We ran r2SCAN+D3(BJ) on Ga4Te3Se (P3m1) (remark: without LO-TO splitting) and found that its highest phonon wavenumber at q = 0 (without LO–TO splitting) is 294 cm-1.
As measured, CuInSe2 (I-42d) has a highest zone-centre phonon of 212 cm⁻¹ (unpolarised far-infrared reflectivity). We ran r²SCAN on α-CuInSe2 (remark: without LO-TO splitting) and found that its highest phonon wavenumber at q = 0 (without LO–TO splitting) is 211 cm-1.